First-principles data

HSE06 gives tetragonal AlSb in #136 (in the unit cell of GaSb) (remark: without LO-TO splitting) a highest optical phonon frequency at Γ of 340 cm-1. Measurements on unstrained AlSb (F-43m) find a highest zone-centre phonon of 319 cm⁻¹ (infrared reststrahlen reflectivity).